{"compound": "trigonal Cd₂HgS₂Se", "space_group": "P3m1, #156", "method": "PBE0", "calculated band gap Eg [eV]": 1.47}
{"compound": "tetragonal ordered SrZr₀.₅Ti₀.₅O₃", "space_group": "P4/mmm, #123", "method": "PET-OMat-S (machine-learned potential)", "remark": "without LO-TO splitting", "highest phonon wavenumber at q = 0 (without LO–TO splitting) [cm^-1]": 796}
{"compound": "monoclinic CoSi₂Zr₂", "space_group": "C2/m, #12", "method": "GGA-PBE", "ΔEf [eV/atom]": -0.91}
{"compound": "21R-silicon carbide", "space_group": "R3m, #160", "system": "+1.5% uniaxial strain along [1-100]", "method": "GGA-PBEsol", "direction-averaged hole mass mh (harmonic mean) [mₑ]": 0.568, "strain energy Es [meV/atom]": 3.287, "uniaxial stress (tension positive) [GPa]": 6.824, "measured": "unstrained SiC (α, P63mc): hole mass 1 m_e (weighted average)"}
{"compound": "trigonal In₃NSb₂", "space_group": "P3m1, #156", "method": "MACE-MPA-0 (machine-learned potential)", "cell volume per atom [Å^3/atom]": 28.7}
{"compound": "orthorhombic Co₄Ir₂TiW", "space_group": "Amm2, #38", "method": "GGA-PBEsol", "cell volume per atom [Å^3/atom]": 12.3}
{"compound": "cubic strontium titanate", "space_group": "Pm3̄m, #221", "system": "+3% uniaxial strain along [111]", "method": "rSCAN", "CBM effective mass [mₑ]": 0.62, "measured": "SrTiO3 (Pm-3m): electron mass 1.8 mₑ (roughly, a density-of-states mass, at light doping, below 9 K, from the electronic specific heat, on Nb-doped single crystals)"}
{"compound": "tetragonal AlLa₂O₆Sc", "space_group": "P4/mmm, #123", "system": "at 2.5 GPa", "method": "r²SCAN", "lowest Γ-point phonon frequency excluding acoustic modes (imaginary reported as negative) [cm^-1]": -92.79}
{"compound": "orthorhombic ordered GaP₀.₇₅As₀.₂₅", "space_group": "Amm2, #38", "system": "at 6 GPa", "method": "r²SCAN", "lowest Γ-point phonon frequency excluding acoustic modes (imaginary reported as negative) [cm^-1]": 66.45}
{"compound": "fluorite-type PtAl2", "space_group": "Fm-3m", "method": "PET-MAD-S 1.6 (machine-learned potential)", "polycrystalline longitudinal sound velocity [km/s]": 4.620, "speed of sound (shear waves, polycrystal) [km/s]": 2.039, "Debye characteristic temperature from elastic data [K]": 265.3}
{"compound": "orthorhombic HfNbSi₄Ti₂", "space_group": "Pmmm, #47", "system": "+1.5% biaxial strain in the (100) plane", "method": "MACE-MPA-0 (machine-learned potential)", "cell volume per atom [Å^3/atom]": 15.9}
{"compound": "tetragonal C₂SiTi", "space_group": "P4̄m2, #115", "method": "r²SCAN+rVV10", "ΔEf [eV/atom]": -0.18}